WC run on hexagonal C₂HfSi [P6₃mc] finished: m_e* = 0.31 m0
PBEsol run on cubic Cl₃CsSn finished: m_e* = 0.12 m0
PBE run on rhombohedral LaMg₂O₆Ta [R3̄] (remark: doubtful) finished: m_e* = 1.57 m0
PBEsol run on rhombohedral AlLa₂O₆Sc [R3̄], +1% [11̄00] uniaxial strain finished: m_e* = 0.94 m0
r2SCAN run on orthorhombic ordered ZnS₀.₆Se₀.₂Te₀.₂ [Imm2], biaxially strained by -1.5% in the (001) plane, cell otherwise fixed finished: m_e* = 0.17 m0
PBEsol run on tetragonal O₉Pb₃Ti₂Zr [P4mm], (001) in-plane biaxial strain of +2% finished: m_e* = 0.83 m0
TPSS run on trigonal Al₃O₆Sc [P3̄m1] finished: m_e* = 0.40 m0
PBE run on Pb2SrF6 [I4/mmm] finished: m_e* = 1.58 m0
PBE+D3 run on ordered Cd₀.₅Zn₀.₅Br₂, 2D sheet finished: m_e* = 0.35 m0
r²SCAN+D3(BJ) run on Al8Se5S3 [Cm] (remark: doubtful) finished: m_e* = 0.50 m0
rev-vdW-DF2 run on SnPtS2Se2, sheet, +2% uniaxial strain in its plane, at right angles to a shortest lattice vector, other dimensions held finished: m_e* = 0.50 m0
LDA run on Sc2InAlN4 [Cmmm] (remark: doubtful) finished: m_e* = 0.26 m0
PW91 run on orthorhombic HgIPSr [Pmm2] (remark: doubtful) finished: m_e* = 0.51 m0
PBEsol+D3 run on In4Se3S [P3m1] (remark: doubtful: the gap is so narrow that the bands may be inverted) finished: m_e* = 0.06 m0
PBE run on trigonal ordered In₀.₅Ga₀.₅P [P3m1], biaxially strained by +4.5% in the (0001) plane, cell otherwise fixed (remark: doubtful: the gap is so narrow that the bands may be inverted) finished: m_e* = 0.03 m0 [expt.: In0.5Ga0.5P (alloy, F-43m): electron mass = 0.092 m_e (film, optically detected cyclotron resonance)]
GLLB-SC run on ordered W₀.₂₅Mo₀.₇₅O₃, 2D sheet finished: m_e* = 0.49 m0
PBE run on rhombohedral ordered AlP₀.₅As₀.₅ [R3m] finished: m_e* = 0.33 m0
PBE+D3(BJ) run on In2Al3As5 [C2], +1% biaxial strain in the (001) plane finished: m_e* = 0.05 m0
SCAN run on SnGeSe2 [Pmn21], +1.6% biaxial strain in the (010) plane, other dimensions held finished: m_e* = 0.29 m0
PBE+D3(BJ) run on Ge3SiO8 [P2/m], +2.4% biaxial strain in the (010) plane finished: m_e* = 0.28 m0
PBE+D3 run on orthorhombic AlAs₃Ga₂ [Imm2], +0.8% [010] uniaxial strain finished: m_e* = 0.05 m0
GLLB-SC run on tetragonal O₂Zr [P4₂/nmc], +2% [110] uniaxial strain finished: m_e* = 0.99 m0
PBE run on CdZnSSe [P3m1], -1% biaxial strain in the (0001) plane finished: m_e* = 0.11 m0
SCAN run on CsCl-type BrCs [Pm3̄m], under 2 GPa pressure finished: m_e* = 0.50 m0
LDA (VWN) run on monoclinic La₄O₉Y₂ [C2/m] finished: m_e* = 1.25 m0
rSCAN run on trigonal ordered Ga₀.₇₅Al₀.₂₅P [P3m1] finished: m_e* = 0.30 m0
PBE run on hexagonal O₃SrTi [P6₃/mmc], biaxially strained by +3.6% in the (0001) plane, cell otherwise fixed finished: m_e* = 0.67 m0 [expt.: O3SrTi (phase not stated): electron mass = 4.9 m_e (5.3e+20 carriers per cm³, 4.2 K, density-of-states, all ellipsoids, n-type hydrogen-reduced, magnetic susceptibility)]
revPBE run on rhombohedral BeF₆Pd [R3̄], (0001) in-plane biaxial strain of -2.4% (remark: doubtful) finished: m_e* = 3.40 m0
LDA run on HfSSe, sheet finished: m_e* = 0.37 m0
PBE+D3(BJ) run on monoclinic GeN₄PbSi [Pm] finished: m_e* = 0.25 m0
WC run on tetragonal PbSi₉ [I4̄], shear strain of +1.8% between the [110] and [001] directions (remark: doubtful) finished: m_e* = 0.26 m0
PBE run on PbCaZr2O6 [Cmmm] finished: m_e* = 0.67 m0